Calculated properties

Crystal & Space group & Case & Method & Bulk modulus K [GPa] & measured \\
\hline
eta-carbide-type Ni$_2$Ti$_4$O & - & - & r²SCAN+rVV10 & 177 & - \\
orthorhombic VInO$_4$ & - & - & PBE+D3 & 79 & bulk modulus = 69 GPa (CrVO4-type) \\
α-CsCl & - & - & HSE06 & 16 & bulk modulus = 17.12 GPa (CsCl structure, Murnaghan fit to 45 kbar, piston displacement compression) \\
NaCl-type YbS & - & - & r2SCAN & 68 & bulk modulus = 74 GPa \\
CoP$_3$ skutterudite & - & on the r2SCAN structure & RPA & 149 & bulk modulus = 152 GPa (skutterudite) \\
gamma-Ni$_{31}$Si$_{12}$ & - & - & HSE06+D3 & 244 & - \\
Al$_2$Ca$_3$Si$_3$O$_{12}$ & Ia$\bar{3}$d, #230 & - & HSE06 & 168 & bulk modulus = 168 GPa (grossular garnet, adiabatic) \\
Fe$_2$CoO$_4$ & Imma, #74 & - & PBE+U & 170 & Fe2CoO4 (Fd-3m): bulk modulus = 185.7 GPa (single crystal, from measured single-crystal elastic constants) \\
brucite MgO$_2$H$_2$ & - & - & PBEsol & 56 & bulk modulus = 42 GPa (brucite) \\
CoCO3 & R-3c & - & PBE+U & 114 & bulk modulus = 125 GPa \\
layered LiCoO2 & R-3m & - & PET-MAD, Reuss's bound at 300 K, on a structure that the potential relaxed and DFT didn't & 139 & bulk modulus = 149 GPa (powder, high-pressure X-ray diffraction) \\
Be2SiO4 & R-3 & - & PBE0 & 191 & bulk modulus = 208.6 GPa (phenakite, 298 K) \\